Calculated properties

PBEsol+D3 predicts that In2SbAs in P-4m2, tetragonal has a volume of 31.3 Å³ per atom. r²SCAN predicts that Ti2TaVSi4 in Pmmm (+0.75% uniaxial strain along [010]) has a calculated band gap Eg of 0.00 eV. PBEsol predicts that Ge2SSe in P21/m, monoclinic (ε_[100] = -1.6%, uniaxial) has an electron band mass of 0.24 mₑ. MACE-MPA-0 (machine-learned potential) predicts that Cu3Mg2O5 in R3m, rhombohedral has a second-order elastic constant C44 of 14.61 GPa, a Hill-averaged Poisson ratio of 0.412, a polycrystalline longitudinal elastic wave velocity vl of 5.784 km/s, a vt (polycrystal) of 2.232 km/s and an elastic Debye temperature θD of 329.8 K. PBE+D3(BJ) gives CuSn5O6 in Pmm2, orthorhombic a volume of 17.2 Å³ per atom. AM05 gives VNbN2 in P3m1, trigonal (-1% (0001) biaxial strain) an average DOS within approximately ±0.2 eV of the Fermi level of 0.359 states/eV per atom. Experimentally, FeNi (P4/mmm) has a volume of 11.49 Å³/atom (diffraction). LDA gives FeNi in R-3m a volume of 10.3 Å³ per atom. SevenNet-l3i5 (machine-learned potential) gives CoRu2MnGe2 in P3m1, trigonal a volume of 13.2 Å³ per atom. LDA predicts that 1T-TiTe2 in P-3m1, trigonal (remark: without LO-TO splitting) has a maximum zone-center phonon frequency (no LO-TO splitting) of 282 cm-1. Experiment gives unstrained GeO2 (P42/mnm) a volume of 9.26 Å³/atom (diffraction). PBE predicts that alpha-cristobalite GeO2 (-1% (001) biaxial strain) has a volume of 15.5 Å³ per atom. PBE gives GeSiC2 in P63mc, hexagonal an electron band mass of 0.38 mₑ. r²SCAN predicts that InB5N3P3 in P3m1, trigonal has an average DOS within approximately ±0.4 eV of the Fermi level of 0.090 states/eV per atom.